DFT results

## MnBiO3 (Pm-3m)
SCAN results
average volume per atom: 11.5 Å³ per atom

## rhombohedral bismuth selenide, -1.5% uniaxial strain along [1-100]
r2SCAN+D3(BJ) results
average volume per atom: 28.9 Å³ per atom
experiment: unstrained Bi2Se3 (R-3m): volume 28.38 Å³/atom (diffraction)